In experiments on YIn3 (Pm-3m), the band gap is 0 eV (a metal, no gap). Within PBE+SOC, L12 YIn3 is found to have a theoretical electronic band gap of 0.00 eV. HfPtSi in Pnma (+2% biaxial strain in the (001) plane, other dimensions held) was studied in DFT-PBEsol, where its average nearest-neighbor distance ⟨d_NN⟩ equals 2.569 Å, its distance from hafnium to the closest atom in its first coordination shell equals 2.748 Å and its longest Hf–neighbour distance in the first coordination sphere equals 3.497 Å.